First-principles data

[BEEF-vdW] AlGaIn₂P₄ in P-4m2, #115 (remark: without LO-TO splitting): highest phonon wavenumber at q = 0 (without LO–TO splitting) = 417 cm-1
[DFT (LDA)] CaMgTl2BrCl5 in P1, at 3 GPa: volume = 23.8 Å³ per atom
[DFT-PBEsol] Al₇PAs₄Sb₂ in R3m, #160: bulk modulus B = 67 GPa
[HISS] Mg₃ZnSr₃Si₂ in P-62m, #189: calculated energy band gap = 0.00 eV
[DFT-PBEsol] LiNbOsSn in F-43m: volume = 15.6 Å³ per atom
[DFT-HSE06] Al₃In₄NP₆ in R3m, #160, keeping the Ga₄Al₃NP₆ lattice: calculated energy band gap = 0.59 eV
[DFT-PBEsol] SrPtSe6 in P-1: average electron effective mass = 0.33 m0
[DFT-PBEsol] L12 Al₃Ta: frequency of the lowest Γ-point optical mode (negative values denote imaginary frequencies) = 198.5 cm-1
[DFT-PBEsol] Al₂InP₂N in Imm2, #44: average electron effective mass = 0.16 m0
[DFT-PBEsol] V₂Ta₂Si₄SbP₃ in I4mm, #107: aggregate compressional wave velocity VP = 6.492 km s⁻¹, transverse acoustic velocity vT in polycrystalline form = 3.797 km s⁻¹, θD from elastic constants = 511.4 K
[HSE03] MgGeP₂ in P-4m2, #115: calculated minimum direct band gap = 0.904 eV; vs lab value: MgGeP2 (sphalerite, F-43m): band gap = 2.0 eV
[RS-DDH] Mg3Cd3Se2Te4 in P3m1: calculated minimum direct band gap = 1.962 eV
[DFT-PBEsol] BiNaSeTe in R3m, #160 (remark: doubtful: two programs disagree under PBEsol): direction-averaged hole mass mh (harmonic mean) = 0.549 m0
[HSE06+BSE] Ga₂SrO₄ in P2₁/m, #11, keeping the SrIn₂O₄ lattice: n at 589 nm including e–h interaction = 2.109
[rev-vdW-DF2] TlCl₂Br in Cm, #8, at 4.5 GPa (remark: without LO-TO splitting): highest phonon wavenumber at q = 0 (without LO–TO splitting) = 254 cm-1
[DFT-PBEsol] Sr₂SeS₂ in C2/m, #12, keeping the Ba₂SeS₂ lattice (remark: without LO-TO splitting): highest phonon wavenumber at q = 0 (without LO–TO splitting) = 225 cm-1
[DFT-HSE06] Zn₃MgO₄ in P-4m2, #115: calculated minimum direct band gap = 2.931 eV; vs lab value: Zn3MgO4 (alloy, P63mc): band gap = 3.83 eV (film, optical absorption)
[GFN1-xTB (tight binding)] PbSi7C8 in F-43m: average electron effective mass = 0.47 m0
[DFT-r2SCAN] Ba2Al2O5 in C2/m: average electron effective mass = 0.77 m0
[CAM-B3LYP] Mg5S3SeTe in Imm2, +6.75% shear strain between [100] and [010]: calculated minimum direct band gap = 5.583 eV, E_strained − E_unstrained = 5.022 meV/atom, shear stress σs = 0.949 GPa
[DFT-r2SCAN] ZnPbSeTe in R3m, #160: calculated energy band gap = 0.79 eV
[DFT-r2SCAN] SrCaHf2N4 in P4mm: a = 3.985 angstrom, cell parameter along the c axis = 8.154 angstrom, density = 6.934 g cm⁻³, mean nearest-neighbor separation = 2.134 angstrom, shortest center-to-vertex distance in the Hf coordination polyhedron = 1.990 angstrom, maximum distance from Hf to its first-shell neighbors = 2.146 angstrom
[RPA@r2SCAN] ZnPdRhAl in F-43m, #216: E_form = -0.79 eV/atom
[DFT-r2SCAN] CuRuMo₂ in Fm-3m, #225: density = 10.35 g cm⁻³, mean nearest-neighbor separation = 2.649 angstrom, a = 6.117 angstrom, average Mo-site bond length (8 nearest neighbors) = 2.649 angstrom